DFT results

According to PET-MAD-S 1.6 (machine-learned potential), ordered Sn0.25Si0.75O2 (C2/m, #12) (under uniaxial strain of -3% in the [010] direction) has a volume of 9 Å³/atom.

At the PET-OMAD-S (machine-learned potential) level, GeSi5 (C2/m, #12) (under uniaxial strain of -1.5% in the [001] direction) shows a volume of 20 Å³/atom.

At the r2SCAN level, MgS2 (C2/m, #12) shows a volume of 20 Å³/atom.

At the PBEsol level, rock-salt vanadium nitride shows a volume of 8 Å³/atom. Experimentally, it has a volume of 8.77 Å³/atom (diffraction).

At the PW91 level, AlBAs2 (R3m) shows a volume of 19 Å³/atom.

At the PET-OMat-S (machine-learned potential) level, GeHf2O6 (C222, #21) ((100) biaxial strain, ε = +1.5%) shows a volume of 22 Å³/atom.

At the PET-OMAD-S (machine-learned potential) level, BiMgReSb (I4/mmm, #139) shows a volume of 22 Å³/atom.

According to PET-MAD-S 1.6+D3(BJ) (machine-learned potential), Hf3S4Se2 (P3m1, #156) has a volume of 23 Å³/atom.